Computed values

Formula; Space group; System; Method; Result; observed
ordered BeSe₀.₂₅S₀.₇₅; P4̄3m; -; PET-OMAD-S (machine-learned potential); "Hill-averaged shear modulus GH 59.59 GPa; polycrystalline Young's modulus (Hill) 145.7 GPa; maximum zone-centre vibrational frequency of the computational cell 642.4 cm⁻¹; mixing enthalpy with respect to F4̄3m BeSe and F4̄3m BeS 12.22 meV per atom; Poisson's ratio (Voigt–Reuss–Hill average) 0.223; longitudinal acoustic velocity (polycrystalline average) 7.514 km s⁻¹"; -
WGe₂Ru; Fm3̄m; -; PET-OMAD-S (machine-learned potential); "Hill-averaged shear modulus GH 57.40 GPa; polycrystalline Young's modulus (Hill) 158.3 GPa; elastic stiffness c11 306.5 GPa; elastic stiffness c12 174.5 GPa; elastic stiffness c44 52.29 GPa; Poisson's ratio (Voigt–Reuss–Hill average) 0.379"; -
TaMo5Pt2; P-4m2; -; PET-OMat-S (machine-learned potential); "Hill-averaged shear modulus GH 75.37 GPa; polycrystalline Young's modulus (Hill) 204.7 GPa; elastic stiffness c11 393.1 GPa; elastic stiffness c12 172.5 GPa; elastic stiffness c13 159.3 GPa; elastic stiffness c33 390.9 GPa"; -
Ta₃HfC₄ (tantalum hafnium carbide); P4/mmm; -; PET-OMat-S (machine-learned potential); "Hill-averaged shear modulus GH 187.0 GPa; polycrystalline Young's modulus (Hill) 461.8 GPa; elastic stiffness c11 529.2 GPa; elastic stiffness c12 217.0 GPa; elastic stiffness c13 122.7 GPa; elastic stiffness c33 628.9 GPa"; -
ordered K₀.₅Na₀.₅F; P4/mmm; -; DFT (PBEsol); "Hill-averaged shear modulus GH 21.98 GPa; polycrystalline Young's modulus (Hill) 55.46 GPa; maximum zone-centre vibrational frequency of the computational cell 292.4 cm⁻¹; mixing enthalpy with respect to Fm3̄m NaF and Fm3̄m KF 69.08 meV per atom; Poisson's ratio (Voigt–Reuss–Hill average) 0.261; longitudinal acoustic velocity (polycrystalline average) 5.127 km s⁻¹"; -
ordered Sn₀.₂₅Si₀.₇₅; P3m1; -; DFT (PBEsol); "Hill-averaged shear modulus GH 41.15 GPa; polycrystalline Young's modulus (Hill) 104.1 GPa; elastic stiffness c11 128.9 GPa; elastic stiffness c12 53.13 GPa; elastic stiffness c13 32.81 GPa; elastic stiffness c33 168.1 GPa"; -
wurtzite ZnS; P63mc; +0.8% uniaxial strain along [0001]; DFT (PBEsol); "Hill-averaged shear modulus GH 34.05 GPa; polycrystalline Young's modulus (Hill) 89.15 GPa; elastic stiffness c11 126.1 GPa; elastic stiffness c12 59.38 GPa; elastic stiffness c13 45.09 GPa"; "unstrained ZnS (P63mc): shear modulus = 33.3 GPa (single crystal), Young's modulus = 87.3 GPa (single crystal), C11 = 124 GPa (single crystal, ultrasonic), C13 = 50.9 GPa; unstrained ZnS (wurtzite (2H), P63mc): C12 = 60 GPa (single crystal, 298 K)"
2H graphite (C); -; +2.4% (0001) biaxial strain; rev-vdW-DF2; "Hill-averaged shear modulus GH 118.4 GPa; polycrystalline Young's modulus (Hill) 271.1 GPa; elastic stiffness c11 895.0 GPa; elastic stiffness c12 108.3 GPa; elastic stiffness c13 -16.84 GPa; elastic stiffness c33 39.85 GPa"; "unstrained C (P63/mmc): C33 = 36.5 GPa; unstrained C (graphite, P63/mmc): shear modulus = 9.7 GPa (polycrystal, 298 K, isotropic graphite, extrapolated to zero porosity), Young's modulus = 1000 GPa (single crystal, whisker, tensile along whisker axis), C11 = 1060 GPa (velocity of sound), C12 = 180 GPa (single crystal, 293 K), C13 = 15 GPa (298 K, highly ordered pyrolytic graphite, in air)"
LuRu; Pm-3m; -; PET-OMAD-S (machine-learned potential); "Hill-averaged shear modulus GH 52.88 GPa; polycrystalline Young's modulus (Hill) 139.9 GPa; elastic stiffness c11 218.5 GPa; elastic stiffness c12 87.90 GPa; elastic stiffness c44 45.92 GPa; Poisson's ratio (Voigt–Reuss–Hill average) 0.323"; -
GaBAs₂; P4̄m2; -; PET-OMAD-S (machine-learned potential); "Hill-averaged shear modulus GH 57.37 GPa; polycrystalline Young's modulus (Hill) 142.6 GPa; maximum zone-centre vibrational frequency of the computational cell 595.0 cm⁻¹; Poisson's ratio (Voigt–Reuss–Hill average) 0.243; longitudinal acoustic velocity (polycrystalline average) 5.607 km s⁻¹; shear sound speed (polycrystalline) 3.268 km s⁻¹"; -
ScInN2; P3m1; -; PET-OMat-S+D3(BJ) (machine-learned potential); "Hill-averaged shear modulus GH 47.42 GPa; polycrystalline Young's modulus (Hill) 127.3 GPa; elastic stiffness c11 216.4 GPa; elastic stiffness c12 114.5 GPa; elastic stiffness c13 101.4 GPa; elastic stiffness c33 159.8 GPa"; -
ordered Mg₀.₅Zn₀.₅O; P3m1; -2% (0001) biaxial strain; DFT (PBEsol); "Hill-averaged shear modulus GH 41.39 GPa; polycrystalline Young's modulus (Hill) 113.3 GPa; elastic stiffness c11 206.3 GPa; elastic stiffness c12 123.7 GPa; elastic stiffness c13 106.3 GPa"; -
TiSiC₂; P3m1; -; PET-MAD-S 1.6 (machine-learned potential); "Hill-averaged shear modulus GH 97.64 GPa; polycrystalline Young's modulus (Hill) 249.6 GPa; elastic stiffness c11 354.4 GPa; elastic stiffness c12 128.9 GPa; elastic stiffness c13 125.6 GPa; elastic stiffness c33 246.3 GPa"; -
LiAu2Al; Fm-3m; -; PET-OMAD-S (machine-learned potential); "Hill-averaged shear modulus GH 36.05 GPa; polycrystalline Young's modulus (Hill) 96.82 GPa; elastic stiffness c11 124.5 GPa; elastic stiffness c12 91.82 GPa; elastic stiffness c44 60.75 GPa; Poisson's ratio (Voigt–Reuss–Hill average) 0.343"; -
Ti-Al-Cu compound TiAlCu₂; P4mm; -; EAM (force field); "Hill-averaged shear modulus GH 25.40 GPa; polycrystalline Young's modulus (Hill) 69.37 GPa; elastic stiffness c11 115.8 GPa; elastic stiffness c12 66.57 GPa; elastic stiffness c13 82.83 GPa; elastic stiffness c33 86.20 GPa"; -
ordered HgTe₀.₇₅S₀.₂₅; P4̄3m; -; Stillinger-Weber (force field); "Hill-averaged shear modulus GH 15.90 GPa; polycrystalline Young's modulus (Hill) 42.90 GPa; maximum zone-centre vibrational frequency of the computational cell 321.1 cm⁻¹; mixing enthalpy with respect to F4̄3m HgTe and F4̄3m HgS 15.33 meV per atom; Poisson's ratio (Voigt–Reuss–Hill average) 0.349; longitudinal acoustic velocity (polycrystalline average) 2.915 km s⁻¹"; -
Mg2Pb; Fm-3m; -; PET-OMAD-S (machine-learned potential); "Hill-averaged shear modulus GH 25.30 GPa; polycrystalline Young's modulus (Hill) 62.49 GPa; elastic stiffness c11 66.26 GPa; elastic stiffness c12 25.82 GPa; elastic stiffness c44 29.39 GPa; Poisson's ratio (Voigt–Reuss–Hill average) 0.235"; shear modulus = 28.4 GPa (Voigt average from measured stiffnesses), Young's modulus = 68.2 GPa, C11 = 71.7 GPa, C12 = 22.1 GPa, C44 = 30.9 GPa, Poisson's ratio = 0.21
ordered Zr₀.₇₅Ti₀.₂₅O₂; C222; -; PET-OMAD-S (machine-learned potential); "Hill-averaged shear modulus GH 36.21 GPa; polycrystalline Young's modulus (Hill) 101.8 GPa; maximum zone-centre vibrational frequency of the computational cell 797.9 cm⁻¹; mixing enthalpy with respect to I41/amd TiO₂ and I41/amd ZrO₂ 19.44 meV per atom; Poisson's ratio (Voigt–Reuss–Hill average) 0.406; longitudinal acoustic velocity (polycrystalline average) 7.021 km s⁻¹"; -
Ti-Al compound TiAl₂; Cmcm; -; PET-OMAD-S (machine-learned potential); "Hill-averaged shear modulus GH 63.98 GPa; polycrystalline Young's modulus (Hill) 157.6 GPa; Poisson's ratio (Voigt–Reuss–Hill average) 0.232; longitudinal acoustic velocity (polycrystalline average) 7.169 km s⁻¹; shear sound speed (polycrystalline) 4.236 km s⁻¹; elastic Debye temperature θD 556.7 K"; -
cubic GaSb; -; -; DFT (PBEsol); "Hill-averaged shear modulus GH 30.78 GPa; polycrystalline Young's modulus (Hill) 77.09 GPa; elastic stiffness c11 81.10 GPa; elastic stiffness c12 37.21 GPa; elastic stiffness c44 38.62 GPa; Poisson's ratio (Voigt–Reuss–Hill average) 0.252"; shear modulus = 34.2 GPa (isotropic average of measured elastic constants), Young's modulus = 76 GPa (cubic, 298 K), C11 = 88.4 GPa (at 298 K, from ultrasonic wave velocities), C12 = 40.2 GPa, C44 = 43.3 GPa (zincblende, single crystal), Poisson's ratio = 0.3 (sphalerite)
Sr₃Ga₃Si₂GeH₃; R3; -; PET-OMAD-S (machine-learned potential); "Hill-averaged shear modulus GH 36.55 GPa; polycrystalline Young's modulus (Hill) 88.51 GPa; maximum zone-centre vibrational frequency of the computational cell 1107 cm⁻¹; mixing enthalpy with respect to P3m1 SrGaGeH and P3m1 SrGaSiH -0.140 meV per atom; Poisson's ratio (Voigt–Reuss–Hill average) 0.211; longitudinal acoustic velocity (polycrystalline average) 4.662 km s⁻¹"; -
zinc-blende BP; -; -; DFT (PBEsol); "Hill-averaged shear modulus GH 164.0 GPa; polycrystalline Young's modulus (Hill) 372.1 GPa; elastic stiffness c11 346.7 GPa; elastic stiffness c12 80.94 GPa; elastic stiffness c44 188.9 GPa"; shear modulus = 157 GPa (polycrystal, derived from nanoindentation modulus and X-ray bulk modulus), Young's modulus = 362 GPa (polycrystal, nanoindentation), C11 = 315 GPa (cubic, single crystal, 298 K), C12 = 100 GPa (zincblende, 298 K, Brillouin scattering), C44 = 160 GPa (zincblende, 298 K, Brillouin scattering)
Ti-Ag-Al compound TiAgAl₂; P4/mmm; -; PET-OMAD-S (machine-learned potential); "Hill-averaged shear modulus GH 51.40 GPa; polycrystalline Young's modulus (Hill) 133.1 GPa; elastic stiffness c11 161.7 GPa; elastic stiffness c12 79.72 GPa; elastic stiffness c13 89.99 GPa; elastic stiffness c33 133.2 GPa"; -
AgCuAl2; P2/m; -; PET-OMAD-S (machine-learned potential); "Hill-averaged shear modulus GH 51.46 GPa; polycrystalline Young's modulus (Hill) 133.9 GPa; Poisson's ratio (Voigt–Reuss–Hill average) 0.301; longitudinal acoustic velocity (polycrystalline average) 5.338 km s⁻¹; shear sound speed (polycrystalline) 2.847 km s⁻¹; elastic Debye temperature θD 386.2 K"; -